Simulation summary

ZnCuHf2O6 [R3, No. 146] was studied in r2SCAN meta-GGA, where its calculated energy gap equals 0.00 eV.
TaNb5C3Te6 [Cm] (on the lattice of TaNb5C3Se6) was studied in optB86b-vdW, where its calculated energy gap equals 0.00 eV.
Au4Sc4TeSe7 [Pm, No. 6] was studied in HSE06 hybrid DFT, where its calculated energy gap equals 1.37 eV.
Si4GeSn3 [P3m1, No. 156] (-0.8% biaxial strain in the (0001) plane) was studied in WC, where its calculated energy gap equals 0.00 eV.
Within HSE06 hybrid DFT, Sc2GaAlN4 [I-4, No. 82] (+1.5% uniaxial strain along [110]) is found to have a calculated energy gap of 3.98 eV.
Cd2GeO4 [I4/mmm] was studied in HSE06 hybrid DFT, where its calculated energy gap equals 2.31 eV. As measured, Cd2GeO4 (Pnma) has a band gap of 3.15 eV (powder, photoelectrolysis spectra).
Within vdW-DF2, In6AlP2Sb5 [R3m, No. 160] is found to have a calculated energy gap of 0.00 eV.
Ca2TaTiO6 [R3, No. 146] (on the lattice of Ca2TaPbO6) was studied in MS-PBEl, where its calculated energy gap equals 0.00 eV.
Within r2SCAN meta-GGA, Ba2RuFeO6 [Fm-3m] (+1.5% uniaxial strain along [111]) is found to have a calculated energy gap of 0.20 eV.
Within PBEsol+DMFT, CoAg2AuIn2 [P-4m2, No. 115] is found to have a calculated energy gap of 0.00 eV.
Zr3HfSe2Te6 [P2/m, No. 10] (-2.4% biaxial strain in the (010) plane) was studied in r²SCAN+rVV10, where its calculated energy gap equals 0.00 eV.
Nb12AlSi5C6 [P-62m, No. 189] was studied in OFR2, where its calculated energy gap equals 0.00 eV.
LaFeCuAl5 [Imm2, No. 44] (+2.25% shear strain between [001] and [010]) was studied in HSE06 hybrid DFT, where its calculated energy gap equals 0.00 eV.
La2TiN2Te2 [I4/mmm, No. 139] was studied in revTPSS, where its calculated energy gap equals 0.00 eV.
TaNb2Si6 [C222, No. 21] was studied in DFT-LDA, where its calculated energy gap equals 0.00 eV.
Within DFT-LDA, SrIrNi [Imma, No. 74] (-0.8% uniaxial strain along [100]) is found to have a calculated energy gap of 0.00 eV.
B20 CrGe [P213] (at 6 GPa) was studied in HSE06 hybrid DFT, where its calculated energy gap equals 0.00 eV.
MoRu5 [Cmmm, No. 65] (at 3 GPa) was studied in vdW-DF-cx, where its calculated energy gap equals 0.00 eV.
chalcopyrite silver aluminum sulfide [I-42d, No. 122] (at 3 GPa) was studied in HSE12, where its calculated energy gap equals 3.70 eV. In the lab, AgAlS2 (chalcopyrite, I-42d) at ambient pressure shows a band gap of 3.13 eV.
Ag6Cu3AlIn2 [C2/m, No. 12] was studied in HSE06 hybrid DFT, where its calculated energy gap equals 0.00 eV.
Within r²SCAN-L, BaAg2PbSi [I4mm, No. 107] is found to have a calculated energy gap of 0.00 eV.
Ir3Co4Ag [Cm, No. 8] was studied in DFT (PBEsol), where its calculated energy gap equals 0.00 eV.
Within HSE06 hybrid DFT, BiAs3Se6 [P21/m, No. 11] (+1.5% biaxial strain in the (001) plane, other dimensions held) is found to have a calculated energy gap of 0.94 eV.
Within v2-sregTM, Mo5Pd [P4/mmm, No. 123] is found to have a calculated energy gap of 0.00 eV.
Ti3MoPd2 [P-3m1, No. 164] (at 8 GPa) was studied in BEEF-vdW, where its calculated energy gap equals 0.00 eV.
Within r2SCAN meta-GGA, Ti5Pb [Cmmm, No. 65] (+1% biaxial strain in the (001) plane) is found to have a calculated energy gap of 0.00 eV.
FeSi2 [Cmce] (at 2 GPa) was studied in DFT (PBEsol), where its calculated energy gap equals 0.78 eV. Experiment gives FeSi2 (β, orthorhombic, Cmce) at ambient pressure a band gap of 0.87 eV (298 K, direct).
Pd2AgS4 [P2/m, No. 10] was studied in r²SCANh, where its calculated energy gap equals 0.59 eV.
Within SCAN+rVV10, Ba3Sc2O7 [I4/mmm, No. 139] is found to have a calculated energy gap of 0.00 eV.
alpha-ferric oxide [R-3c, No. 167] (+1.12% shear strain between [11-20] and [0001]) was studied in HSE06 hybrid DFT, where its calculated energy gap equals 2.23 eV. In experiments on unstrained Fe2O3 (hematite, R-3c), the band gap is 2.2 eV.
Within LDA+U, PdNb2O6 [C2/m] (remark: doubtful: the gap is so narrow that the bands may be crossed or inverted) is found to have a calculated energy gap of 0.12 eV.
ScGa [Pnma, No. 62] (on the lattice of ScSi) was studied in r²SCAN+SOC, where its calculated energy gap equals 0.00 eV.